Simulation summary

| crystal | symmetry | case | method | remark | result |
|---|---|---|---|---|---|
| CaHg2Cd3F12 | Pmm2 | - | r²SCAN+rVV10 | - | crystal density 6.97 g/cm3; energy above the lowest-energy combination of other phases 8 meV/atom; E_coh per atom 3.55 eV/atom |
| Cu3OCl | Cmme, orthorhombic | - | r²SCAN+D4 | - | modulus of rigidity 6 GPa; E 17 GPa |
| LaLuB2O6 | P-1 | - | an estimate of Ce³⁺'s light (r²SCAN+U ΔSCF and a learned potential's force constants) | - | predicted Stokes shift ΔS of the Ce³⁺ activator 0.16 eV; estimated spectral width of each of the two luminescence bands of trivalent cerium at 300 K 163 meV |
| AuCa3N(110) slab | Pm-3m, cubic | - | r2SCAN meta-GGA | - | E_vac − EF 2.68 eV |
| Rh3KO6 | P6_3/m, hexagonal | - | r2SCAN meta-GGA | the magnetic order is undecided | maximum local moment m_max 0.14 Bohr magnetons; saturation magnetization 0.06 T; absolute value of the spin polarization at EF 53 %; magnetic energy difference ΔE = E_other − EFM (lowest-energy other order) 3 meV per magnetic atom |
| GaCsSe2-mC16 | - | - | r²SCAN+rVV10 | - | stabilisation energy of the self-trapped hole relative to the delocalised hole 0.17 eV; STH level depth 0.94 eV |
| Rh2Ni5Fe | I4/mmm, tetragonal | neutral Fe monovacancy (V_Fe), Fe-rich | r2SCAN meta-GGA | - | energy of formation 1.95 eV |
| Ga2Zn3MgSb2N8 | P1, triclinic | - | r²SCAN+rVV10 | - | calculated Eg 1.33 eV |
| AgPo | P6_3/mmc, hexagonal | - | r2SCAN meta-GGA | - | formation enthalpy 0.04 eV/atom |
| Hf3Pb2O8 | C2/m, monoclinic | - | HSE06 hybrid DFT | - | calculated Eg 4.49 eV |
| Co2NbAl | Cmcm | - | r2SCAN meta-GGA | - | modulus of rigidity 99 GPa; E 254 GPa |
| Al2Sr5Sb6 | Pbam, orthorhombic | - | r²SCAN+rVV10 | - | formation enthalpy -0.99 eV/atom |